We ran DFT-PBEsol on PbSn2Si [Pmm2, no. 25] (at the lattice parameters of Sn2GeSi) (remark: doubtful) and found that its DOS within ~0.2 eV of EF is 0.069 states/eV per atom. We ran GFN1-xTB (tight binding) on BN (boron nitride) [P-6m2, no. 187] and found that its computed Eg is 4.0 eV. Experimentally, it has an optical gap of 6.04 eV (deep-UV cryogenic micro-photoluminescence of the exciton). We ran DFT (LDA) on Ni2PbO3 [Cmmm, no. 65] (at the lattice parameters of PbPd2O3) and found that its net spin moment is 0.3 Bohr magnetons per atom. When NiCdO2 [Pmmm, no. 47] is calculated with DFT (LDA), the largest local spin magnetic moment μ_spin is 1.320 μB. When AgYOS [P3m1, no. 156] is calculated with DFT-PBE (remark: doubtful: it includes the strain energy of another functional's geometry), the formation energy per atom is -1.5 eV/atom. When FePtPdNi [Pmmm] (+1.2% biaxial strain in the (100) plane) is calculated with DFT-PBEsol, the cell volume per atom is 13 Å^3/atom. When Fe2PtNi5 [P4/mmm] (+0.5% uniaxial strain along [001]) is calculated with PET-OMat-S (machine-learned potential), the energy difference ΔE with respect to the unstrained lattice is 0.129 meV atom⁻¹ and the σ (uniaxial, tension positive) is 0.732 GPa. When SnF2 [Fm-3m] (on the lattice of PbF2) is calculated with GW (G₀W₀@PBE), the computed Eg is 5.0 eV. When Ru3Hf [Pm-3m, no. 221] is calculated with DFT-r2SCAN (remark: doubtful), the ρ_calc is 13.26 g/cc. When Mo2Ta2O11 [R-3m, no. 166] (+1.5% axial strain in the [11-20] direction) is calculated with PBE+D3(BJ), the energy difference ΔE with respect to the unstrained lattice is 1.226 meV atom⁻¹ and the σ (uniaxial, tension positive) is 1.732 GPa. When ordered In0.5Ga0.5S [P4/mmm, no. 123] is calculated with PET-OMAD-S (machine-learned potential), the polycrystalline shear modulus in the Voigt-Reuss-Hill approximation is 22.12 GPa, the polycrystalline Young's modulus (Hill) is 59.74 GPa, the C11 is 95.55 GPa, the C12 is 52.74 GPa, the C13 is 50.13 GPa and the C33 is 102.1 GPa. When Cr3FeSi4 [R3] is calculated with DFT-PBE, the DOS within ~0.2 eV of EF is 0.707 states/eV per atom and the degree of spin polarisation around EF is -8.06 %. We ran PBEsol+U on TiO2 [Pnma] (+1.5% shear strain between [100] and [010]) (remark: doubtful: the result may have an error that comes from the set-up or the analysis) and found that its CBM effective mass is 2.70 m_e. In experiments on unstrained TiO2 (anatase, I41/amd), the electron mass is 1 m_e (approximate). When NaAgCl2 [R3m] is calculated with r2SCAN+D3(BJ) (remark: doubtful: it includes the strain energy of another functional's geometry), the formation energy per atom is -1.3 eV/atom. We ran SevenNet-l3i5 (machine-learned potential) on SnZrSr2O6 [Pmm2, no. 25] and found that its lowest optical phonon frequency at Γ (imaginary shown as negative) is 24.16 1/cm. When cubic perovskite magnesium metastannate is calculated with DFT-PBEsol, the compression modulus is 153 GPa. We ran DFT-PBE on Pb5SnSi2 [P3m1, no. 156] (remark: without LO-TO splitting) and found that its highest optical phonon frequency at Γ is 408 1/cm. We ran r2SCAN+rVV10 on CrN (chromium mononitride) [I4/mmm, no. 139] (+1% axial strain in the [001] direction) (remark: doubtful) and found that its DOS within ~0.4 eV of EF is 0.138 states/eV per atom. We ran MACE-MPA-0 (machine-learned potential) on Al2Co [P-3m1, no. 164] and found that its compression modulus is 112 GPa. When Hf5C4N [R-3m, no. 166] ((0001) biaxial strain, ε = +3.6%) is calculated with DFT-PBEsol, the computed Eg is 0.0 eV. When a 2D sheet of MoS2 (molybdenum(IV) sulfide) (uniaxially strained in-plane by +1.5%, normal to a shortest lattice vector, remaining dimensions unchanged) is calculated with SevenNet-l3i5 (machine-learned potential), the energy difference ΔE with respect to the unstrained lattice is 2.275 meV atom⁻¹ and the σ2D (uniaxial, tensile positive) is 1.637 N/m. We ran GW (G₀W₀@LDA) on antifluorite rubidium sulphide (at a pressure of 3 GPa) and found that its computed Eg (direct) is 4.305 eV. We ran DFT-PBEsol on BaCaTi2O6 [P4/mmm] (-1.5% biaxial strain in the (001) plane) and found that its average in-plane normal stress (+ tensile, − compressive) is -6.211 GPa. We ran DFT (LDA) on Sn2Ba3 [P43212, no. 96] (-0.5% axial strain in the [001] direction) and found that its computed Eg (direct) is 0.575 eV.